Calculated properties

According to r2SCAN+U, La<sub>2</sub>Mn<sub>2</sub>O<sub>7</sub> (No. 227) has a G of 92.3 GPa, an E of 236 GPa, a Poisson's ratio of 0.28, a mass density of 6.10 g cm⁻³, a bulk modulus under hydrostatic loading of 177 GPa and a universal anisotropy index A^U of 0.13.
According to r2SCAN, V<sub>2</sub>WRu<sub>3</sub> (No. 123) has a G of 105 GPa, an E of 280 GPa, a Poisson's ratio of 0.34, a mass density of 11.8 g cm⁻³, a bulk modulus under hydrostatic loading of 287 GPa and a universal anisotropy index A^U of 0.09.
According to r2SCAN, YTi<sub>2</sub>Ir<sub>2</sub> (No. 139) has a G of 36.6 GPa, an E of 102 GPa, a Poisson's ratio of 0.39, a mass density of 9.85 g cm⁻³, a bulk modulus under hydrostatic loading of 156 GPa and a universal anisotropy index A^U of 0.52.
According to r2SCAN, BaSrNi<sub>4</sub>Ge<sub>2</sub> (No. 187) has a G of 31.9 GPa, an E of 84.3 GPa, a Poisson's ratio of 0.32, a mass density of 6.35 g cm⁻³, a bulk modulus under hydrostatic loading of 74.4 GPa and a universal anisotropy index A^U of 3.3.
At the r2SCAN level, NZP-type RbHf<sub>2</sub>(PO<sub>4</sub>)<sub>3</sub> shows a G of 55.1 GPa, an E of 145 GPa, a Poisson's ratio of 0.31, a mass density of 4.57 g cm⁻³, a bulk modulus under hydrostatic loading of 126 GPa and a universal anisotropy index A^U of 0.97. When it is measured, the density is 4.59 g/cm³ (single crystal, directly measured density).
At the r2SCAN level, BaMgPt<sub>2</sub>Ga (No. 119) shows a G of 24.8 GPa, an E of 67.5 GPa, a Poisson's ratio of 0.36, a mass density of 9.49 g cm⁻³, a bulk modulus under hydrostatic loading of 80.1 GPa and a universal anisotropy index A^U of 0.28.
At the r2SCAN level, TaCoAu (Cmcm) shows a G of 73.8 GPa, an E of 196 GPa, a Poisson's ratio of 0.33, a mass density of 15.9 g cm⁻³, a bulk modulus under hydrostatic loading of 193 GPa and a universal anisotropy index A^U of 0.22.
At the r2SCAN+rVV10 level, CuScTe2 (P2/m) shows a G of 27.1 GPa, an E of 69.5 GPa, a Poisson's ratio of 0.28, a mass density of 5.98 g cm⁻³, a bulk modulus under hydrostatic loading of 52.4 GPa and a universal anisotropy index A^U of 0.44.
According to r2SCAN, Ba<sub>5</sub>Rh<sub>2</sub>Zn<sub>5</sub> (No. 12) has a G of 11.9 GPa, an E of 30.7 GPa, a Poisson's ratio of 0.29, a mass density of 5.46 g cm⁻³, a bulk modulus under hydrostatic loading of 24.3 GPa and a universal anisotropy index A^U of 0.39.
At the r2SCAN level, Ca<sub>8</sub>Mg<sub>2</sub>Zn (No. 12) shows a G of 9.5 GPa, an E of 24.9 GPa, a Poisson's ratio of 0.31, a mass density of 1.86 g cm⁻³, a bulk modulus under hydrostatic loading of 22.0 GPa and a universal anisotropy index A^U of 0.45.
According to r2SCAN, Fe₂TbB₂ (I4/mmm, #139) has a G of 67.2 GPa, an E of 173 GPa, a Poisson's ratio of 0.29, a mass density of 8.03 g cm⁻³, a bulk modulus under hydrostatic loading of 135 GPa and a universal anisotropy index A^U of 5.2.
At the r2SCAN+rVV10 level, SrCa<sub>2</sub>LaTe<sub>4</sub> (No. 10) shows a G of 26.4 GPa, an E of 66.1 GPa, a Poisson's ratio of 0.25, a mass density of 5.08 g cm⁻³, a bulk modulus under hydrostatic loading of 44.5 GPa and a universal anisotropy index A^U of 1.4.
At the r2SCAN+rVV10 level, BiSnSe<sub>3</sub> (No. 11) shows a G of 13.9 GPa, an E of 37.0 GPa, a Poisson's ratio of 0.33, a mass density of 6.56 g cm⁻³, a bulk modulus under hydrostatic loading of 35.1 GPa and a universal anisotropy index A^U of 1.1.
At the r2SCAN level, TiCoB (No. 189) shows a G of 180 GPa, an E of 435 GPa, a Poisson's ratio of 0.21, a mass density of 6.44 g cm⁻³, a bulk modulus under hydrostatic loading of 251 GPa and a universal anisotropy index A^U of 0.07.
According to r2SCAN, Ba<sub>3</sub>Mg<sub>7</sub>Zn<sub>2</sub> (No. 166) has a G of 8.9 GPa, an E of 24.1 GPa, a Poisson's ratio of 0.35, a mass density of 3.33 g cm⁻³, a bulk modulus under hydrostatic loading of 26.8 GPa and a universal anisotropy index A^U of 7.7.
According to r2SCAN, magnesium aluminium oxide spinel (No. 227) has a G of 107 GPa, an E of 272 GPa, a Poisson's ratio of 0.27, a mass density of 3.58 g cm⁻³, a bulk modulus under hydrostatic loading of 201 GPa and a universal anisotropy index A^U of 1.1. Experimentally, it has a shear modulus of 107.8 GPa (293 K, resonant sphere technique), a Young's modulus of 240 GPa (spinel, ceramic, 293 K), a Poisson's ratio of 0.26 (spinel, polycrystal), a density of 3.55 g/cm³ (spinel, given as specific gravity) and a bulk modulus of 197.4 GPa (293 K, resonant sphere technique).